{"formula": "RbFeO6Cl", "sg": "P312", "xc": "MACE-MPA-0 (machine-learned potential)", "elastic constant C44 [GPa]": 10.95, "Poisson's ratio (Hill average)": 0.317, "longitudinal speed of sound in a polycrystal [km/s]": 4.776, "transverse speed of sound in a polycrystal [km/s]": 2.471, "elastic Debye temperature [K]": 325.9}
{"formula": "ordered In0.8Ga0.2P0.2As0.8", "sg": "R3m", "case": "+1.5% (0001) biaxial strain", "xc": "PET-OMat-S (machine-learned potential)", "volume [Å³ per atom]": 28.5}
{"formula": "aluminum antimonide", "sg": "P42/mnm", "case": "at the lattice parameters of GaSb", "xc": "HSE06", "calculated smallest direct gap [eV]": 1.635, "observed": "unstrained AlSb (F-43m): smallest direct gap = 2.27 eV (300 K)"}
{"formula": "SC16 gallium arsenide", "sg": "Pa-3", "case": "+0.75% (111) biaxial strain", "xc": "HISS", "calculated band gap [eV]": 0.27, "observed": "GaAs (phase not stated): band gap = 1.43 eV (low-temperature grown)"}
{"formula": "ZnCdSe2", "sg": "Cm", "xc": "sX-LDA", "volume [Å³ per atom]": 25.2}
{"formula": "KGeP", "sg": "P3m1", "xc": "QSGW", "calculated band gap [eV]": 1.85}
{"formula": "RuPSe", "sg": "P21/c", "case": "+1.5% biaxial strain in the (001) plane", "xc": "BLYP", "energy relative to the unstrained cell [meV/atom]": 7.580, "mean in-plane stress, positive in tension [GPa]": 4.301}
{"formula": "NbVF6 (niobium vanadium fluoride)", "sg": "I4/mmm", "xc": "LDA", "density of states within about 0.4 eV of the Fermi level [states/eV per atom]": 0.560, "largest spin moment on one atom [μB]": 2.205}
{"formula": "BiSc2AlN4 (bismuth scandium aluminum nitride)", "sg": "Pmmm", "xc": "LDA", "remark": "doubtful: it includes the strain energy of another functional's geometry", "energy of formation [eV per atom]": -1.20}
{"formula": "BaIrNiCu", "sg": "R3m", "case": "+0.8% biaxial strain in the (0001) plane", "xc": "HISS", "calculated band gap [eV]": 0.00}
{"formula": "Ta3TiRh4", "sg": "I4/mmm", "xc": "PET-OMat-S (machine-learned potential)", "bulk modulus [GPa]": 218}
{"formula": "Hg4Zn3Se2Te5", "sg": "R3m", "xc": "GAM", "volume [Å³ per atom]": 34.1}
{"formula": "V-Cr compound V5Cr", "sg": "P4/mmm", "xc": "OFR2", "density of states within about 0.2 eV of the Fermi level [states/eV per atom]": 1.540}
{"formula": "SrAlZn2Si2 (strontium aluminum zinc silicide)", "sg": "P-3m1", "xc": "r2SCAN", "resistivity times mean free path, ρλ (along c) [10⁻¹⁶ Ω m²]": 39.55}
{"formula": "TiMnPt2", "sg": "I4/mmm", "xc": "PBEsol", "longitudinal speed of sound in a polycrystal [km/s]": 4.915, "transverse speed of sound in a polycrystal [km/s]": 2.671, "elastic Debye temperature [K]": 365.0}
{"formula": "Ga5Al2As4Sb3", "sg": "R3m", "case": "-1.5% (10-10) biaxial strain", "xc": "HSE06", "calculated smallest direct gap [eV]": 0.269, "energy relative to the unstrained cell [meV/atom]": 5.151, "mean in-plane stress, positive in tension [GPa]": -2.172}
{"formula": "chromium(III) fluoride", "sg": "R-3c", "xc": "r2SCAN", "largest spin moment on one atom [μB]": 2.565, "observed": "ordered moment = 3 μB (for Cr, 4.2 K)"}
{"formula": "In-Au-Bi compound InAu2Bi", "sg": "Pm", "xc": "HSE06", "remark": "doubtful: it relaxed to a cell whose proportions differ from the given one's by over 8%; without LO-TO splitting", "top optical phonon [cm⁻¹]": 118}
{"formula": "Ga3Al2BP6", "sg": "P3m1", "xc": "GFN1-xTB (tight binding)", "elastic constant C44 [GPa]": 36.08, "Poisson's ratio (Hill average)": 0.285, "Vickers hardness (empirical estimate) [GPa]": 5.904, "longitudinal speed of sound in a polycrystal [km/s]": 6.457, "transverse speed of sound in a polycrystal [km/s]": 3.541, "elastic Debye temperature [K]": 430.1}
{"formula": "Ga4AlN5", "sg": "R3m", "xc": "DD-r²SCANH", "calculated smallest direct gap [eV]": 3.909, "observed": "Al0.2Ga0.8N (alloy, P63mc): optical gap = 3.88 eV (film, n-type, on sapphire, from transmission cut-off near 320 nm, nominal composition, optical transmission)"}
{"formula": "Sc2SeS2", "sg": "Pm", "xc": "vdW-DF2", "hole mass (harmonic mean over directions) [m_e]": 0.438, "energy of mixing from Sc2Se3 and Sc2S3 in the P21/m structure [meV/atom]": 6.976}
{"formula": "ordered NbAs0.25P0.75", "sg": "C2", "case": "-1.5% (001) biaxial strain", "xc": "r2SCAN", "lowest optical phonon at the zone centre (negative if imaginary) [cm⁻¹]": 150.9}
{"formula": "magnesium oxide", "sg": "Fm-3m", "xc": "PBEsol", "calculated band gap [eV]": 4.67, "observed": "band gap = 7.8 eV (rock-salt, approximate)"}
{"formula": "ordered SnTe0.25Se0.25S1.5", "sg": "R3m", "xc": "optPBE-vdW", "remark": "doubtful: the gap is so narrow that the bands may be inverted", "hole mass (harmonic mean over directions) [m_e]": 0.867}
{"formula": "Co3Si (cobalt silicide)", "sg": "P63/mmc", "case": "+2% (10-10) biaxial strain", "xc": "HISS", "volume [Å³ per atom]": 10.0}
{"formula": "Zr2SbS", "sg": "R3m", "case": "at the lattice parameters of Ti2SbS", "xc": "PBEsol", "resistivity at 300 K [μΩ cm]": 15.6}
{"formula": "NiCuC4N4", "sg": "Cmcm", "xc": "r²SCAN+D3(BJ)", "energy of formation [eV per atom]": 0.35}
{"formula": "ordered AlP0.6As0.4", "sg": "I-4m2", "xc": "r2SCAN", "transverse speed of sound in a polycrystal [km/s]": 4.104, "elastic Debye temperature [K]": 489.0}
{"formula": "MnAgZnIn", "sg": "P4mm", "case": "-2.25% uniaxial strain along [110], other dimensions held", "xc": "PBEsol", "remark": "doubtful: it relaxed to a cell whose proportions differ from the given one's by over 8%", "density of states within about 0.2 eV of the Fermi level [states/eV per atom]": 0.529, "mean Fermi velocity [10⁵ m/s]": 3.905, "spin polarisation near the Fermi level [%]": -8.88, "largest spin moment on one atom [μB]": 2.788, "energy relative to the unstrained cell [meV/atom]": 3.527, "uniaxial stress, positive in tension [GPa]": -3.037}
{"formula": "AuGaSe2 (gold gallium selenide)", "sg": "P42/m", "xc": "PBEsol", "bulk modulus [GPa]": 10}
{"formula": "Ta-Pt compound TaPt2", "sg": "Cmcm", "xc": "PBEsol", "volume [Å³ per atom]": 15.9, "observed": "volume = 15.90 Å³/atom (diffraction)"}
{"formula": "WIr2", "sg": "Cmcm", "case": "on the lattice of WNi2", "xc": "LDA", "density of states within about 0.2 eV of the Fermi level [states/eV per atom]": 0.531}